{"compound": "melilite-type Sr2MgSi2O7", "method": "revPBE+D3", "volume [Å³ per atom]": 13.9, "experimental value": "volume = 13.81 Å³/atom (293 K, diffraction)"}
{"compound": "Tb4GaSbS9", "space_group": "Aea2", "method": "optB86b-vdW", "formation energy [eV per atom]": -1.67}
{"compound": "zabuyelite (Li2CO3)", "method": "B3LYP", "computed band gap [eV]": 7.49, "experimental value": "optical gap = 7.5 eV (roughly, between 7.1 and 7.6 eV by the onset's assumed shape, at 295 K, by reflection electron energy loss spectroscopy)"}
{"compound": "Si2ON2", "space_group": "Cmc21", "method": "RPBE", "computed band gap [eV]": 4.92}
{"compound": "alpha-Ti3AlC2", "method": "r2SCAN", "bulk modulus [GPa]": 168, "experimental value": "bulk modulus = 165 GPa (295 K)"}
{"compound": "monoclinic ZnAs2", "method": "SCAN", "lattice constant a [Å]": 9.245, "lattice constant b [Å]": 7.693, "lattice constant c [Å]": 8.015, "cell angle β [degrees]": 102.52, "experimental value": "a = 9.287, b = 7.691, c = 8.01 Å (X-ray diffraction, on the paper's own axes)"}
{"compound": "1T-TiSe2", "space_group": "P-3m1", "method": "PBE+D3", "remark": "without LO-TO splitting", "highest zone-center phonon frequency [cm⁻¹]": 311}
{"compound": "Fe2MnGa", "space_group": "Fm-3m", "method": "optB88-vdW", "spin moment of Fe [μB]": 0.04, "spin moment of Mn [μB]": 2.27}
{"compound": "EuTiO3", "space_group": "Pm-3m", "method": "HSE06", "lattice constant a [Å]": 3.895, "experimental value": "a = 3.905 Å (diffraction)"}
{"compound": "inverse spinel CoGa2O4", "space_group": "Imma", "method": "vdW-DF-cx", "lattice constant a [Å]": 5.702, "lattice constant b [Å]": 5.963, "lattice constant c [Å]": 8.435}
{"compound": "Ca2ZnSi2O7", "space_group": "P-421m", "method": "HSE06", "remark": "of the electrons alone, at long wavelengths", "refractive index": 1.66, "birefringence": 0.00824, "experimental value": "refractive index = 1.6735 (at 589 nm, middle principal value)"}
{"compound": "AlB2-type TiB2", "space_group": "P6/mmm", "method": "revPBE+D3", "volume [Å³ per atom]": 8.1, "experimental value": "volume = 8.55 Å³/atom (diffraction)"}
{"compound": "BaY2CuO5", "space_group": "Pnma", "method": "HSE06", "spin moment of Cu [μB]": 0.71, "experimental value": "ordered moment = 0.55 μB (orthorhombic Pnma, for Cu, neutron diffraction)"}
{"compound": "c-Zr3N4", "method": "OFR2", "lattice constant a [Å]": 6.735, "experimental value": "a = 6.74 Å (diffraction)"}
{"compound": "zinc-blende MnS", "method": "r2SCAN+rVV10", "remark": "with HSE06's ε∞", "highest phonon at Γ with LO-TO splitting [cm⁻¹]": 354, "LO phonon at Γ [cm⁻¹]": 354}
{"compound": "zinc-blende GaN", "space_group": "F-43m", "method": "LAK", "remark": "without LO-TO splitting", "highest zone-center phonon frequency [cm⁻¹]": 541, "experimental value": "highest zone-centre phonon = 552 cm⁻¹"}
{"compound": "galena (PbS)", "method": "HSEsol", "isotropic shear modulus [GPa]": 35.3, "isotropic Young's modulus [GPa]": 89.3, "isotropic Poisson's ratio": 0.266, "elastic constant C11 [GPa]": 155, "elastic constant C12 [GPa]": 17.7, "elastic constant C13 [GPa]": 17.7, "experimental value": "shear modulus = 31.9 GPa (295 K, Voigt-Reuss-Hill average of measured elastic constants), Young's modulus = 71.5 GPa (galena), Poisson's ratio = 0.27 (295 K, Voigt-Reuss-Hill average of measured elastic constants), C11 = 127 GPa (galena, single crystal, 298 K), C12 = 29.8 GPa (300 K)"}
{"compound": "TlHgCl3", "space_group": "Pnma", "system": "on the r2SCAN+rVV10 structure", "method": "r2SCAN+rVV10 with independent particles and HSE06's gap, where absorption reaches 1 per μm", "computed optical gap [eV]": 3.81, "experimental value": "band gap = 2.74 eV (single crystal, 292 K, optical absorption edge)"}
{"compound": "spinel-type K2Hg(CN)4", "method": "PBE", "elastic constant C33 [GPa]": 20.6, "elastic constant C44 [GPa]": 2.9, "elastic constant C66 [GPa]": 2.9}
{"compound": "mullite-type BiMn2O5", "method": "LAK", "lattice constant a [Å]": 7.702, "lattice constant b [Å]": 8.616, "lattice constant c [Å]": 5.814, "experimental value": "a = 7.54, b = 8.534, c = 5.766 Å (diffraction, on the paper's own axes)"}
{"compound": "Pd2Si", "space_group": "P-62m", "method": "r2SCANh", "formation energy [eV per atom]": -0.76, "experimental value": "formation enthalpy = -240 kJ/mol, or -0.828 eV/atom (298 K)"}
{"compound": "α-Li2IrO3", "method": "PBE+D3", "formation energy [eV per atom]": -1.45}
{"compound": "Nd2Te3", "space_group": "Pnma", "system": "geometry optimized at the r²SCAN+rVV10 level", "method": "B3LYP", "remark": "4f levels left out", "computed least direct gap [eV]": 0.89, "experimental value": "Nd2Te3 (Th3P4 type, I-43d): band gap = 0.6 eV"}
{"compound": "B2 TiNi", "space_group": "Pm-3m", "method": "r2SCAN+D3", "elastic constant C33 [GPa]": 209, "elastic constant C44 [GPa]": 49.9, "elastic constant C66 [GPa]": 49.9, "experimental value": "C44 = 40 GPa (B2)"}